awaruite (FeNi3) by EAM (force field) -> volume 11.1 Å³/atom [measured: volume 11.14 Å³/atom (diffraction)]
Ba-Mg-In compound Ba2MgIn3 [Cm], pressurized to 1.5 GPa by MACE-MPA-0 (machine-learned potential) -> volume 31.6 Å³/atom
Cd4SnTe5 [R-3m], on the lattice of Pb4SnTe5 by HSE -> calculated band gap 0.00 eV
GaIn3P2As2 [Cm] by SevenNet-l3i5 (machine-learned potential) -> formation energy -0.27 eV/atom
In3PTe2 [I4/mmm] by GGA-PBEsol -> bulk modulus 57 GPa
ZrInZn2 [P4/mmm] by PET-OMAD-S (machine-learned potential) -> bulk modulus 96 GPa
Cd-Nb-Cu compound CdNbCu4 [F-43m] by GGA-PBEsol -> lowest optical phonon at the zone centre (negative if imaginary) 96.09 cm⁻¹
β-ZrBaF6 by N12-SX -> calculated smallest direct gap 9.086 eV
barium strontium antimonide (Ba2SrSb2) [P-3m1] by r²SCAN -> formation energy -1.24 eV/atom
hcp Cd by HSE -> lowest optical phonon at the zone centre (negative if imaginary) 41.78 cm⁻¹
KCsH2Br4 [I422] by r²SCAN+SOC -> formation energy -1.25 eV/atom
Sc-Pt compound Sc4Pt3 [R-3m] by DFT-LDA -> density of states within about 0.2 eV of the Fermi level 0.662 states/eV per atom
aluminum selenide (Al2Se3) [Cc] by PET-OMAD-S+D3(BJ) (machine-learned potential) -> volume 23.2 Å³/atom [measured: volume 24.63 Å³/atom (diffraction)]
barium calcium phosphide (BaCa2P2) [P-3m1] by PET-OMAD-S (machine-learned potential) (remark: without LO-TO splitting) -> highest zone-center phonon 246 cm-1
cobalt nickel tungsten antimonide (CoNiW2Sb4) [P-3m1] by SevenNet-l3i5 (machine-learned potential) (remark: doubtful: it relaxed to a cell whose proportions differ from the given one's by over 8%) -> formation energy 0.29 eV/atom
Ru2BaGeP [I4mm] by r²SCAN -> calculated band gap 0.00 eV